Calculated properties

MACE-MPA-0+D3(BJ) (machine-learned potential) run on Sr₂ZrSnO₆ [P4/m] finished: cell volume per atom = 13.8 Å³ per atom
DFT (PBEsol) run on CoNiSi [Pnma] finished: cell volume per atom = 10.4 Å³ per atom
DFT (PBEsol) run on CdHgSSe [P3m1] finished: cell volume per atom = 26.9 Å³ per atom
DFT-LDA run on Si₄Ge₃C [P4̄3m] finished: cell volume per atom = 17.4 Å³ per atom
DFT (PBE) run on CaZn₂AsP [P3m1] finished: cell volume per atom = 20.4 Å³ per atom
DFT (r2SCAN) run on chalcopyrite ZnGeAs₂ finished: cell volume per atom = 22.5 Å³ per atom [measured: volume = 22.40 Å³/atom (diffraction)]
DFT (PBE) run on Pb₆S₅Se [P2/m] finished: cell volume per atom = 27.5 Å³ per atom
PET-MAD-S 1.6 (machine-learned potential) run on SnPb₅Ge₆Si₈ [Pm] finished: cell volume per atom = 26.7 Å³ per atom
SevenNet-l3i5 (machine-learned potential) run on TiSnO4 [I41/a] finished: cell volume per atom = 11.1 Å³ per atom
WC run on HfZrN2 [P4/mmm] finished: cell volume per atom = 11.7 Å³ per atom
non-SCC DFTB (tight binding) run on quartz (SiO₂) [P3₂21] finished: cell volume per atom = 12.3 Å³ per atom [measured: volume = 12.56 Å³/atom (298 K, diffraction)]
DFT (PBE) run on rock-salt TiC finished: cell volume per atom = 10.2 Å³ per atom [measured: volume = 10.13 Å³/atom (diffraction)]
PET-MAD-S 1.6 (machine-learned potential) run on Sc₅AlN₆ [C2/m] finished: cell volume per atom = 10.8 Å³ per atom
DFT (PBE) run on GaAlP₂ [P3m1] finished: cell volume per atom = 20.9 Å³ per atom
PET-MAD-S 1.6 (machine-learned potential) run on CaF2-type CoSi₂ finished: cell volume per atom = 12.5 Å³ per atom [measured: volume = 12.87 Å³/atom (diffraction)]
PBE+D3(BJ) run on TiVSnS6 [Cm] finished: cell volume per atom = 19.0 Å³ per atom